According to r2SCAN+D3(BJ), the (11-20) face of wurtzite indium nitride (7.1 Å film) has an ionization energy of 5.5 eV.

At the DFT (PBE) level, Ta5NbCN2 (P1, No. 1) shows a mean distance from C to its 6 nearest neighbours of 2.176 Å.

At the BLYP level, B2 NiGa (Pm-3m) shows a density of states within about 0.4 eV of the Fermi level of 0.477 states/eV per atom.

According to DFT (LDA), rock salt zirconium carbide (Fm-3m, No. 225) has a density of states within about 0.2 eV of the Fermi level of 0.156 states/eV per atom and a mean Fermi velocity of 5.620 10⁵ m/s.

Experiment gives CoSi2 (Fm-3m) a volume of 12.87 Å³/atom (diffraction). At the MACE-MPA-0 (machine-learned potential) level, fluorite-type CoSi2 (Fm-3m) shows a volume of 13 Å³ per atom.

At the DFT (LDA) level, K2As2SnS6 (P-3, No. 147) shows an electron effective mass of 0.49 electron masses.

At the PET-OMat-S (machine-learned potential) level, the (010) face of lautite (CuAsS) (7.5 Å film) shows a surface energy of 0.4 J/m².

At the r2SCAN+rVV10 level, neutral oxygen in an interstitial position (O(i)) in ScGe2SbTe5 (P3m1, No. 156) (36-atom cell, from the pure elements) (remark: doubtful: it includes the strain energy of another functional's geometry) shows a formation energy of -2.1 eV.

According to DFT (PBEsol), a neutral missing magnesium atom (VMg) in Mg2InGa3O8 (R-3m, No. 166) (28-atom cell) has a net spin moment of the cell of 2 μB and a largest spin moment on one atom of 0.389 μB.

According to DFT (PBEsol), the (111) face of Sr2CoH6 (Fm-3m, No. 225) (12.9 Å film) has a work function of 1.2 eV.

Measurements on Si3N4 (P31c) find a formation enthalpy of -850.9 kJ/mol (α). According to PBE+D3, alpha-silicon nitride (remark: doubtful: it includes the strain energy of another functional's geometry) has a formation energy of -1.2 eV per atom.

According to DFT (PBE), In3Al3Sb2PAs3 (P31m, No. 157) has a hole mass (harmonic mean over directions) of 0.151 m_e.

At the HSE06@PBE level, a potassium-on-sodium substitution (KNa) in sodium hexafluoroarsenate (R-3, No. 148) (1 in 4) shows a calculated widest gap near the Fermi level of 7.472 eV and a calculated gap between filled and empty levels of 7.472 eV.

At the DFT (PBE) level, a neutral W vacancy (site 2 of 2) in TaW2MoSe8 (Pmm2) (24-atom cell, from the pure elements) (remark: doubtful: it includes the strain energy of another functional's geometry) shows a formation energy of 4.2 eV.

At the PBE+D3(BJ) level, a neutral missing molybdenum atom (VMo) in MoSTe (P-3m1, No. 164) (under -0.8% of biaxial strain in the (0001) plane (on the ordered crystal's own axes), 24-atom cell) shows a calculated gap between filled and empty levels of 0.000 eV.

At the DFT (LDA) level, WTi5C6 (C2/m, No. 12) shows a density of states within about 0.4 eV of the Fermi level of 0.274 states/eV per atom.

According to DFT (PBEsol), the (010) face of Pd5PtGe3 (Amm2, No. 38) (17.3 Å film) has a surface energy of 1.5 J/m².

At the DFT (PBE) level, Mg4ZnO5 (I4/m) shows an electron effective mass of 0.32 electron masses.

At the HSE06@PBE level, the (11-20) face of Si3Ge2Sn (P3m1, No. 156) (6.0 Å film, hydrogen-capped) shows a calculated band gap of 2.1 eV.

At the PBE0@PBE level, the (110) surface of BNbO4 (I41/amd) (8.9 Å film) shows an electron affinity of 4.1 eV.

According to MACE-MPA-0 (machine-learned potential), the (010) face of Ni2CuAl3 (Cmmm, No. 65) (6.1 Å film) has a surface energy of 1.5 J/m².

According to SevenNet-0 (machine-learned potential), CuNi5O8 (F-43m, No. 216) has a highest zone-centre vibration of the computed cell of 398.9 cm⁻¹ and an energy of mixing from Ni3O4 and Cu3O4 in the Fd-3m structure of -21.40 meV/atom.

According to MACE-MPA-0 (machine-learned potential), the (001) surface of strontianite (SrCO3) (Pnma) (12.8 Å film) has a surface energy of 0.8 J/m².

According to HSE06@PBE, a tantalum-on-molybdenum substitution (TaMo) in a sheet of molybdenum trioxide (25% Ta) has a calculated gap between filled and empty levels of 1.895 eV, a net spin moment of the cell of 1 μB and a largest spin moment on one atom of 0.388 μB.

According to DFT (PBE), the (010) surface of Ti2Nb3CN4 (Immm) (4.3 Å film) (remark: doubtful: it includes the strain energy of another functional's geometry) has a surface energy of 1.3 J/m².

At the DFT (PBEsol) level, a thin (001)-oriented layer of chromium dioxide (about 7 Å thick, with S for the outermost O) shows a work function of 5.3 eV.

At the DFT (PBE) level, a neutral missing silicon atom (VSi) (next to 6 As, 3 Co and 1 Ni) in CoNiSi2As2 (R3m, No. 160) (24-atom cell, from the pure elements) shows a formation energy of 0.1 eV.

According to DFT (PBE), the (001) face of β-GaAlO3 (16.7 Å film) (remark: doubtful: it includes the strain energy of another functional's geometry) has a surface energy of 1.3 J/m².

According to PET-MAD-S 1.6+D3(BJ) (machine-learned potential), ScSbSeTe2 (R3m, No. 160) has a volume of 29 Å³ per atom.

According to DFT (LDA), Cd3F2Br4 (I4/mmm) has a volume of 28 Å³ per atom.

At the DFT (r2SCAN) level, the (100) face of calcium diantimonide (Cmcm, No. 63) (9.1 Å film) shows a density of states within about 0.2 eV of the Fermi level of 0.394 states/eV per atom.

According to DFT (PBE), neutral oxygen in an interstitial position (O(i)) in galena (lead sulfide) (Fm-3m, No. 225) (32-atom cell, Pb-rich) has a formation energy of -0.2 eV.